Calculated properties

NaLi2N3C3O3 (Cm)
functional: MACE-MPA-0+D3(BJ) (machine-learned potential)
mean atomic volume: 12.5 Å³ per atom

Al2Ga3As5 (Cm, #8)
functional: PET-OMAD-S (machine-learned potential)
mean atomic volume: 22.8 Å³ per atom

Se (C2, #5)
functional: PBE+D3(BJ)
mean atomic volume: 24.4 Å³ per atom
lab value: Se (P21/c): volume 30.13 Å³/atom (diffraction)

Hg2Cd2SeTe3 (R3m, #160)
functional: Stillinger-Weber (force field)
mean atomic volume: 32.3 Å³ per atom

Fe2PCl (P4mm, #99)
functional: rev-vdW-DF2
mean atomic volume: 16.7 Å³ per atom

Cd2HgS3 (Cmc21)
functional: r²SCAN
mean atomic volume: 25.6 Å³ per atom

CuCoTi2 (P21/m, #11)
functional: PET-OMat-S (machine-learned potential)
mean atomic volume: 13.9 Å³ per atom

Mo2ZrO8 (P-3m1, #164)
functional: vdW-DF-cx
mean atomic volume: 15.5 Å³ per atom
lab value: Mo2ZrO8 (C2/c): volume 13.00 Å³/atom (diffraction)

TaSbO5 (Cc)
functional: PBE
mean atomic volume: 12.2 Å³ per atom

AlGa2NAs2 (Imm2, #44)
functional: PBE
mean atomic volume: 18.7 Å³ per atom

CdHgSSe (R3m)
functional: Stillinger-Weber (force field)
mean atomic volume: 26.4 Å³ per atom

Pb2TeSe (P4/mmm, #123)
functional: LAK
mean atomic volume: 34.6 Å³ per atom

cubic inverse perovskite Ca3GeO
functional: PBE
mean atomic volume: 21.5 Å³ per atom
lab value: volume 21.14 Å³/atom (diffraction)

HgCdTe2 (P-4m2, #115)
functional: MACE-MPA-0 (machine-learned potential)
mean atomic volume: 36.9 Å³ per atom

Cd4SeS3 (P-43m, #215)
functional: MACE-MPA-0 (machine-learned potential)
mean atomic volume: 27.2 Å³ per atom

Ti2VCN2 (P-3m1)
functional: PET-OMAD-S (machine-learned potential)
mean atomic volume: 9.2 Å³ per atom

YLaO2I2 (Imma, #74)
functional: LDA
mean atomic volume: 23.6 Å³ per atom

PdNiGe2 (P21/m)
functional: PBEsol
mean atomic volume: 14.5 Å³ per atom

SnRbCsBr6 (F-43m, #216)
functional: MACE-MPA-0 (machine-learned potential)
mean atomic volume: 38.5 Å³ per atom

CoIr2Ni5Si8 (Pm)
functional: r²SCAN
mean atomic volume: 12.5 Å³ per atom

NaRbClI (P4mm, #99)
functional: PET-OMat-S (machine-learned potential)
mean atomic volume: 39.5 Å³ per atom

MgSeO4 (Cmcm, #63)
functional: MACE-MPA-0 (machine-learned potential)
mean atomic volume: 12.8 Å³ per atom

high quartz (SiO2)
functional: PBE+D3
mean atomic volume: 13.8 Å³ per atom
lab value: volume 13.23 Å³/atom (diffraction)

alpha-PbF2 (Pnma, #62)
functional: PBE
mean atomic volume: 16.9 Å³ per atom
lab value: volume 15.91 Å³/atom (diffraction)